Calculated properties

Ti4Ru3Cu (space group #69) by BEEF-vdW (remark: doubtful: it includes the strain energy of another functional's geometry) => formation energy -0.6 eV atom⁻¹
MgIn2ZrN4 (space group #25) by HSE06 => calculated E_g 1.2 eV
BaZrP2 (space group R-3m) by PET-MAD-S 1.6 (machine-learned potential) => elastic stiffness constant C44 62.69 GPa, polycrystalline Poisson's ratio ν (Hill average) 0.218, polycrystalline longitudinal elastic wave velocity v_l 5.400 km/s, transverse elastic wave velocity in the polycrystal 3.242 km/s, elastic Debye temperature θ_D 365.1 K
LiFeF6 (space group #148) by MS1 => directional harmonic mean hole mass ⟨1/m_h*⟩⁻¹ 8.387 mₑ, highest spin magnetic moment among all atomic sites 2.386 Bohr magnetons
TaPtS2Se2 (space group #10), at 2 GPa by rev-vdW-DF2 => density of electronic states g(E) within roughly 0.2 eV on either side of the Fermi level 0.561 states/eV per atom
ZrSnTe10 (space group #38), at 6 GPa by r²SCAN+rVV10 => density of electronic states g(E) within roughly 0.4 eV on either side of the Fermi level 0.352 states/eV per atom
Ga2AlAs3 (space group I-4m2) by GFN1-xTB (tight binding) => lowest ω_opt(Γ) (< 0 if imaginary) 58.66 cm^-1
ZrRu6Si5 (space group Cmmm) by PBEsol => elastic Debye temperature θ_D 485.8 K
V4CrRu3 (space group #123) by r2SCAN (remark: doubtful: it includes the strain energy of another functional's geometry) => formation energy -0.3 eV atom⁻¹
W2CoAg (space group #25), at 4 GPa by BEEF-vdW => density of electronic states g(E) within roughly 0.2 eV on either side of the Fermi level 0.855 states/eV per atom, average Fermi velocity 3.166 10⁵ m/s
CaMnCl6 (space group #148) by PBEsol (remark: doubtful) => electron effective mass m* 2.58 mₑ
C12H4I4O2S4 (space group #2), at 2 GPa by rVV10 (remark: without LO-TO splitting) => highest-frequency Γ mode without LO–TO splitting 3160 cm^-1
C3F6 (space group #2), at 4 GPa by DD-r²SCANH => calculated minimum direct band gap 9.547 eV
C16H20Te2 (space group #2) by v2-sregTM (remark: doubtful) => electron effective mass m* 2.06 mₑ
D022 TaPd3 (space group #139), +1.6% uniaxial strain along [100] by WC => density of electronic states g(E) within roughly 0.2 eV on either side of the Fermi level 0.374 states/eV per atom, average Fermi velocity 5.185 10⁵ m/s
Mg3La2O6 (space group #160) by PBEsol => volume per atom 15 Å3/atom
H4MnO2F2 (space group #12), on the lattice of H4CuO2F2 by MS-PBEl => magnetization M 0.6 μB/atom
defect chalcopyrite HgGa2Se4 (space group I-4), +3% uniaxial strain along [001], other dimensions held by r2SCAN => directional harmonic mean hole mass ⟨1/m_h*⟩⁻¹ 0.304 mₑ, strain energy 3.709 meV atom⁻¹, uniaxial stress (tension positive) 1.622 GPa
monoclinic silver carbonate, +1% uniaxial strain along [001] by LDA => electron effective mass m* 0.77 mₑ
Ba2LaTaO6 (space group #148) by GW (G0W0 from PBE) (remark: doubtful: the cells may differ in a second way, such as a distortion that only some of them made, so their differences needn't come from the stated change) => calculated E_g 5.1 eV
Pd2NiSn4 (space group #166), +3% uniaxial strain along [1-100] by PBEsol => density of electronic states g(E) within roughly 0.2 eV on either side of the Fermi level 0.372 states/eV per atom, strain energy 4.231 meV atom⁻¹, uniaxial stress (tension positive) 2.228 GPa
TaCoSi (space group #111) by LDA => density of electronic states g(E) within roughly 0.4 eV on either side of the Fermi level 0.434 states/eV per atom
Ti2PdNiGa4 (space group #38) by r2SCAN => ρ_calc 7.514 g/cm3, average distance from each atom to its closest neighbor 2.484 Å, lattice constant a 6.189 Å, b 4.038 Å, c lattice constant 9.546 Å, avg. NN distance at the Ni site (9 neighbors) 2.575 Å
CsCrSb2S7 (space group #5) by SevenNet-l3i5 (machine-learned potential) => incompressibility 10 GPa
MgLiCuSnSTe3 (space group #1) by SevenNet-0 (machine-learned potential) => lowest ω_opt(Γ) (< 0 if imaginary) 47.18 cm^-1
delta-vanadium nitride, at 4 GPa by r2SCAN => lattice constant a 4.090 Å, ρ_calc 6.305 g/cm3, average distance from each atom to its closest neighbor 2.045 Å, minimum distance from N to its nearest neighbors 2.045 Å, maximum first-shell N–neighbour separation r_max 2.045 Å, change in cell volume -1.163 % [experimental value: VN (Fm-3m) at ambient pressure: density 6 g/cm³; VN (cubic face-centred (γ), Fm-3m) at ambient pressure: a = 4.126 Å (X-ray diffraction)]
NaAu3ZrTe4 (space group P-42m) by r2SCAN => formation energy -0.4 eV atom⁻¹
CsAuTeSe2 (space group #15) by PBEsol => electron effective mass m* 0.25 mₑ
C4H12F4O2S2Sn2 (space group #2), at 4.5 GPa by r²SCAN+D3(BJ) => lowest ω_opt(Γ) (< 0 if imaginary) 68.80 cm^-1
YPt3B2 (space group #191) by PBEsol => density of electronic states g(E) within roughly 0.2 eV on either side of the Fermi level 0.585 states/eV per atom, G_Hill 97.73 GPa, modulus of elasticity (Hill average) 256.7 GPa, elastic stiffness constant C11 365.2 GPa, elastic stiffness constant C12 167.0 GPa, elastic stiffness constant C13 162.7 GPa
Bi2Te3 (space group I41md) by PET-OMat-S (machine-learned potential) => volume per atom 41 Å3/atom [experimental value: Bi2Te3 (R-3m): volume 33.87 Å³/atom (diffraction)]
TiRuNi3Co3 (space group #38) by PBEsol => formation energy 0.0 eV atom⁻¹